Calculated properties

orthorhombic Ca2YAu3 (Cmmm, orthorhombic), neutral yttrium on the calcium site, 24-atom supercell | vdW-DF2 | D(E) averaged from about 0.4 eV below to about 0.4 eV above EF 0.619 states/eV per atom
Mn10Ge3Si3 (P-62m), neutral Mn vacancy (next to 3 Ge, 10 Mn and 2 Si), 32-atom cell, from the pure elements | MACE-MPA-0 (machine-learned potential) | E_form 0.70 eV
tetragonal Au5Ag4 (I4/mmm, tetragonal), substitutional gallium impurity at the gold site (next to 4 Ag and 8 Au), 1 of 15 replaced | PBEsol (remark: doubtful) | substitution energy E_sub -0.16 eV
LaRhGa5 (P4/mmm), In substituting for Ga (12-fold site), 1 in 20 | PBEsol+DMFT | maximum PM-phase persistent d-shell moment 0.031 μ_B | maximum short-time (τ = 0) d-shell moment 1.171 μ_B
tetragonal BaBr2F8 (I-4, tetragonal), substitutional sulfur impurity at the fluorine site (site 2 of 4), 1 of 32 replaced | r2SCAN | substitution energy E_sub 3.67 eV
cubic TaO (Pm-3m, cubic), substitutional antimony impurity at the tantalum site, 1 of 12 replaced | HSE06 | substitution energy E_sub 4.40 eV
rhombohedral Sr2Ca2La4In7Sn (R-3m, rhombohedral), distant dopant pair | optB88-vdW (remark: doubtful: it includes the strain energy of another functional's geometry) | pair binding energy (negative = bound) -0.038 eV
trigonal AgAlS2 (P3m1, trigonal), substitutional tin impurity at the sulfur site (4-fold site), 1 of 18 replaced | HSE06 (remark: doubtful: the run may have ended in a false, metastable or unconverged electronic or spin state) | calculated largest spacing between adjacent energy levels near the Fermi level 0.665 eV | calculated HOMO-LUMO gap 0.000 eV | net spin magnetization integrated over the cell 0.250 μ_B | maximum local spin moment 0.064 μ_B [measured: undoped AgAlS2 (I-42d): band gap = 3.13 eV (single crystal, room-temperature gap)]
orthorhombic BaCaSn (Pnma, orthorhombic), (010)-oriented surface, film 7.9 angstroms in thickness | HSE06 | ionization potential (IP) 3.26 eV
tetragonal Nb2PdSi2 (P4/mbm, tetragonal), (100)-oriented surface, film 12.8 angstroms in thickness | HSE06 | calculated bandgap 0.00 eV
trigonal Mo4SSe5Te2 (P3m1, trigonal), neutral molybdenum vacancy (site 4 of 4), 36-atom supercell, elemental reference states | r2SCAN+D3(BJ) | E_form 4.10 eV
Mg2Ga (P-62c) | PBEsol (remark: doubtful: the k-mesh, or the interpolation on it, may be too coarse) | lattice parameter along the a axis 7.681 Å | unit cell dimension c 6.943 Å [measured: a = 7.794, c = 6.893 Å (diffraction)]